Within PBEsol, TaNbFe2Ni4 (P4/mmm) (1 + 1 superlattice) is found to have a net moment of 0.20 μB per atom.
Within r²SCAN, Fe4RbKSe4 (P4/nmm) (2 + 2 superlattice) is found to have a net moment of 1.31 μB per atom.
Ti6CN2 (P-31m, trigonal) was studied in PBEsol (remark: doubtful), where its net moment equals 0.07 μB per atom.
FeCoGaGe (iron cobalt gallium germanide) (P4/mmm, tetragonal) (superlattice period 2 + 2) was studied in BEEF-vdW, where its net moment equals 0.11 μB per atom.
VCrSnC (vanadium chromium tin carbide) (P-3m1, trigonal) was studied in r²SCAN, where its net moment equals 0.67 μB per atom.
Within HISS, Cs2NiRhS4 (cesium nickel rhodium sulfide) (P2/m, monoclinic) (superlattice period 3 + 3) is found to have a net moment of 0.12 μB per atom.
Within PBEsol, Sc2HfTiRu2Co2 (P4mm) (1 + 1 superlattice) is found to have a net moment of 0.05 μB per atom.
Within PBEsol+SOC, USbTe (P4/nmm, tetragonal) is found to have a net moment of 0.68 μB per atom. When it is measured, the saturation moment per atom is 0.6433 μB (2 K, vibrating-sample magnetometry).
Within PBEsol, EuHCl (P4/nmm) is found to have a net moment of 2.33 μB per atom.
Within PBEsol+SOC, the Ti-Nb-Co compound TiNbCo4 (Pmma, orthorhombic) (superlattice period 2 + 2) is found to have a net moment of 0.28 μB per atom.
Within PBEsol, the Mn-Pt-Ni compound MnPtNi2 (I-4m2, tetragonal) (remark: not the ground state) is found to have a net moment of 0.78 μB per atom.
LaGdTa2O8 (lanthanum gadolinium tantalum oxide) (P-1, triclinic) (superlattice period 2 + 2) was studied in HSE06, where its net moment equals 0.58 μB per atom.
Within PBEsol, the Mn-Cu compound MnCu (Pmmm, orthorhombic) (superlattice period 1 + 1) is found to have a net moment of 0.36 μB per atom.
rutile-type CuF2 (P42/mnm, tetragonal) was studied in v2-sregTM, where its net moment equals 0.33 μB per atom.
Within PBEsol, the V-Cr-Au compound V3Cr3Au2 (R32, rhombohedral) (superlattice period 1 + 1) (remark: doubtful) is found to have a net moment of 0.12 μB per atom.
GdAl2 (P6/mmm) was studied in r²SCAN, where its net moment equals 2.43 μB per atom. Measurements on GdAl2 (Fd-3m) find a saturation moment per atom of 2.37 μB.
the Cr-Cu compound CrCu3 (Pm-3m, cubic) was studied in PBEsol+SOC (remark: not the ground state; doubtful), where its net moment equals 1.02 μB per atom.
the Fe-Ru-Rh-Pt compound Fe2RuRhPt2 (P4mm, tetragonal) (superlattice period 2 + 2) was studied in r²SCAN (remark: doubtful), where its net moment equals 1.13 μB per atom.
the Mn-Ni-Pd-Cu compound MnNi2Pd2Cu3 (P4mm, tetragonal) (superlattice period 1 + 1) was studied in r²SCAN, where its net moment equals 0.60 μB per atom.
Within r²SCAN, LiSmTeSe (R3m, rhombohedral) (superlattice period 1 + 1) (remark: doubtful: the run may have ended in a false, metastable or unconverged electronic or spin state) is found to have a net moment of 1.27 μB per atom.
Within r2SCAN-L, the Co-Cu compound Co3Cu (Imm2, orthorhombic) is found to have a net moment of 1.22 μB per atom.
Within MVS, L12 FePt3 (Pm-3m, cubic) (remark: not the ground state) is found to have a net moment of 1.26 μB per atom. In the lab, FePt3 (disordered fcc, Fm-3m) shows a saturation moment per atom of 1 μB (disordered by cold working, low temperature).
Within HISS, MgMnW2O8 (magnesium manganese tungsten oxide) (P2, monoclinic) (superlattice period 1 + 1) (remark: not the ground state) is found to have a net moment of 0.42 μB per atom.
Within HSE06, GdIr3C (gadolinium iridium carbide) (Pm-3m, cubic) is found to have a net moment of 1.36 μB per atom.